Q: What does HSE06@PBE give for ZnSnO3 (C2/m)?
A: The calculated smallest direct gap is 2.777 eV.
When ZnSnO3 (R-3) is measured, the optical gap is 3.7 eV (at an unstated temperature, by optical absorption).